rhombohedral ZnPdB2O6 (R-3, No. 148) was studied in r2SCAN+rVV10, where its ρ equals 5.29 g/cc, its formation energy with respect to competing phases equals 19 meV atom⁻¹ and its atomization energy per atom equals 5.39 eV atom⁻¹. Within r2SCAN, the (001) surface of BaMgGe (P4/nmm) is found to have a surface energy γ of 0.3 J m-2. Within a fit to the RPA's screening (on r2SCAN's bands), orthorhombic Sn3O4F4 (Pbcn, No. 60) is found to have an inverse screening radius of 1.39 Å⁻¹. cubic FrAt (Pm-3m, No. 221) was studied in r2SCAN+rVV10, where its ρ equals 6.88 g/cc and its formation energy with respect to competing phases equals -290 meV atom⁻¹. tetragonal Ir7Er3BaSi7 (P4/nmm, No. 129) was studied in r2SCAN, where its ρ equals 11.09 g/cc and its DOS at the Fermi level equals 0.345 per eV per atom. Within HSE06, (NH4)2MgRuF6 (I4/m) is found to have a calculated direct gap E_g^dir of 3.72 eV and a ρ of 3.24 g/cc. Within PBEsol, orthorhombic TaBiY2O7 (C2221, No. 20) is found to have a ρ of 7.56 g/cc and a formation energy with respect to competing phases of -2 meV atom⁻¹. orthorhombic Mn2Ba4O7 (Cmce, No. 64) was studied in r2SCAN, where its G-modulus equals 48 GPa and its modulus of elasticity in tension equals 123 GPa. Within r2SCAN+rVV10, monoclinic Al2SbAsO8 (P2, No. 3) is found to have a ρ of 5.60 g/cc, a formation energy with respect to competing phases of 32 meV atom⁻¹ and an atomization energy per atom of 5.29 eV atom⁻¹. Within r2SCAN, a (001)-oriented surface of orthorhombic TbCaGe3 (Pmmn, No. 59) is found to have a work function Φ of 2.2 eV. In the lab, Bi2S3 (Pnma) shows a volume of 25.35 Å³/atom (diffraction). rhombohedral Bi2S3 (R-3m, No. 166) was studied in r2SCAN+rVV10, where its V/N equals 26 Å³ per atom. Within r2SCAN, a (001)-oriented surface of orthorhombic Ta2Ba2O7 (Immm, No. 71) is found to have a surface energy γ of 0.6 J m-2. Within r2SCAN, Mo6Ni6C (Fd-3m) is found to have a V/N of 12 Å³ per atom. Measurements on YTaO4 (C2/c) find a band gap of 5.0 eV (transmittance). Within r2SCAN, M'-YTaO4 (P2/c) is found to have a calculated direct gap E_g^dir of 4.98 eV. Within r2SCAN, BaZr2CAs2 (P4/mmm) is found to have a G-modulus of 48 GPa and a modulus of elasticity in tension of 117 GPa. Within r2SCAN, Y4HfN5 (R-3m) is found to have a magnetization M of 0.0 μB/atom. Within r2SCAN+rVV10, RbSc7Ta2B16O2 (R-3m) is found to have a bulk modulus B_0 of 200 GPa. A (01-11)-oriented surface of trigonal WSc2O6 (P321, No. 150) was studied in r2SCAN, where its surface energy γ equals 1.1 J m-2. CuGa (P63/mmc) was studied in r2SCAN+rVV10, where its calculated E_gap equals 0.0 eV. Within r2SCAN, orthorhombic Nb15O37 (Fmmm, No. 69) is found to have a ρ of 4.49 g/cc, a formation energy with respect to competing phases of 12 meV atom⁻¹, an atomization energy per atom of 6.75 eV atom⁻¹ and a DOS at the Fermi level of 0.07 per eV per atom. C15 Pt2La (Fd-3m, No. 227) was studied in r2SCAN, where its bulk modulus B_0 equals 156 GPa. cubic PbCaS2 (Fd-3m, No. 227) (carriers: holes) was studied in HSE06 with spin-orbit coupling where it matters, averaged at 300 K, over all directions, where its average effective mass of holes with the HSE06 hybrid functional equals 0.61 m_e. tetragonal Cu4LaCa4O8Cl2 (I4/mmm, No. 139) was studied in r2SCAN+rVV10, where its magnetization M equals 0.0 μB/atom. Within HSE06, monoclinic Ca4Ga4Al2O14 (C2, No. 5) is found to have a magnetization M of 0.0 μB/atom. trigonal Mo2HgTe4 (P-3m1, No. 164) was studied in r2SCAN+rVV10 (remark: with spin-orbit coupling), where its formation energy with respect to competing phases equals 31 meV atom⁻¹. Within r2SCAN, orthorhombic Nb2LiO5 (Cmcm, No. 63) is found to have a formation energy per atom of -2.8 eV atom⁻¹. Within r2SCANh, ilmenite NaBiO3 (R-3) is found to have a formation energy per atom of -1.2 eV atom⁻¹. cubic Bi3Pd (Im-3, No. 204) was studied in r2SCAN, where its calculated E_gap equals 0.0 eV. In the lab, Sr3GeO (Pnma) shows a volume of 25.73 Å³/atom (diffraction). hexagonal Sr3GeO (P63/mmc, No. 194) was studied in r2SCAN+rVV10, where its V/N equals 26 Å³ per atom. Within HSE06, trigonal TiYSbO6 (P312, No. 149) is found to have a calculated direct gap E_g^dir of 4.78 eV. The (20-1) surface of KNa11BiNb3O16 (Cm) was studied in r2SCAN, where its surface energy γ equals 0.5 J m-2. monoclinic YLiC3Te2 (P21/m, No. 11) was studied in r2SCAN+rVV10, where its bulk modulus B_0 equals 57 GPa.